Computed values

| Compound | Symmetry | Case | Method | Remark | Result | observed |
|---|---|---|---|---|---|---|
| orthorhombic Ni2Pt4Si3 | Amm2, #38 | - | MACE-MPA-0 (machine-learned potential) | - | arithmetic mean of the Voigt and Reuss shear moduli 35.84 GPa; modulus of elasticity (Hill average) 100.5 GPa; maximum zone-centre vibrational frequency of the computational cell 413.9 1/cm; Poisson's ratio νH in the Hill approximation 0.403; longitudinal sound velocity vl (polycrystalline) 4.119 km s⁻¹; aggregate shear-wave velocity VS 1.661 km s⁻¹ | - |
| zinc blende SnGe | - | (110) slab, H-capped slab of thickness 4.4 Å | DFT-PBEsol | - | calculated bandgap energy 1.39 eV | - |
| monoclinic InGaN2 | Cm, #8 | neutral interstitial Ga, 36-atom supercell | revTPSS | - | calculated gap between the highest occupied and lowest unoccupied levels 0.000 eV | - |
| trigonal In2GaAs3 | P3m1, #156 | (11-20) slab, 10.7 Å thick layer | DFT (LDA) | - | γ_surf 0.63 J m-2 | - |
| In4Se2TeS | - | 2D form | DFT (r2SCAN) | doubtful: it includes the strain energy of another functional's geometry | mixing energy relative to isostructural In2SeS and In2SeTe sheets -2.961 meV/atom | - |
| rhombohedral InBP2 | R3m, #160 | (11-20) slab, 7.3 Å thick layer | DFT-PBE | - | calculated direct gap Eg,dir 0.805 eV | - |
| hexagonal Ti2Ga | P6_3/mmc, #194 | - | PET-MAD-S 1.6 (machine-learned potential) | - | cell volume per atom 16.0 A^3/atom | volume 16.15 Å³/atom (diffraction) |
| PbSnI4 | - | 2D form | DFT-PBE | - | a 4.619 Å; lattice parameter b 8.003 Å; average nearest-neighbour interatomic distance 3.234 Å; separation of the outermost nuclei along the surface normal 3.728 Å; average nearest-neighbor distance around I (CN = 3) 3.249 Å | - |